Computed values

With PBEsol, we obtain for B3 Fe1 Mn1 in Cmcm an incompressibility of 290 GPa.

Calculations on ordered ScSe0.8S0.2 in Immm with PET-MAD-S 1.6 (machine-learned potential) yield an incompressibility of 90 GPa.

With r²SCAN, we obtain for Al6 Co2 Rh3 Ru1 in Pmm2 an incompressibility of 210 GPa.

With PET-OMat-S (machine-learned potential), we obtain for ordered Mg0.5Zn1.5La in P4/mmm (remark: doubtful: it relaxed to a cell whose proportions differ from the given one's by over 8%) an incompressibility of 41 GPa.

Calculations on ordered Hg0.2Mg0.4Zn0.4Se0.2Te0.8 in Cm with PET-OMat-S (machine-learned potential) yield an incompressibility of 38 GPa.

With PET-OMat-S (machine-learned potential), we obtain for Au3 Pd4 Ti4 in I4/mmm an incompressibility of 153 GPa.

Calculations on Mg1 Rh3 Y2 in P-3m1 with PET-OMat-S (machine-learned potential) yield an incompressibility of 106 GPa.

With PET-OMat-S (machine-learned potential), we obtain for Be3Mn4Si3O12Se in P-43n (remark: not the ground state) an incompressibility of 111 GPa.

With vdW-DF-C09, we obtain for Ba4Se3Te in I4/mmm an incompressibility of 40 GPa.

With PBEsol, we obtain for Au3 La3 Mg2 Sn1 in Amm2 an incompressibility of 71 GPa.

Calculations on Ru1 Sn3 Y1 in I4mm with PBEsol yield an incompressibility of 88 GPa.

Calculations on Co2MgSi in Immm with HSE06 yield an incompressibility of 191 GPa.

With PET-OMAD-S (machine-learned potential), we obtain for Ag3 Cu1 Ga4 Pt8 in Immm an incompressibility of 190 GPa.

Calculations on normal spinel MgAl2O4 with r²SCAN yield an incompressibility of 204 GPa. As measured, MgAl2O4 (Fd-3m) has a bulk modulus of 197.4 GPa (293 K, resonant sphere technique).

With PET-MAD-S 1.6 (machine-learned potential), we obtain for As1 C1 Nb1 Ti1 in P-3m1 an incompressibility of 168 GPa.

With MACE-MPA-0 (machine-learned potential), we obtain for ordered Zn0.2Hg0.8Se0.4Te0.6 in Cm an incompressibility of 37 GPa.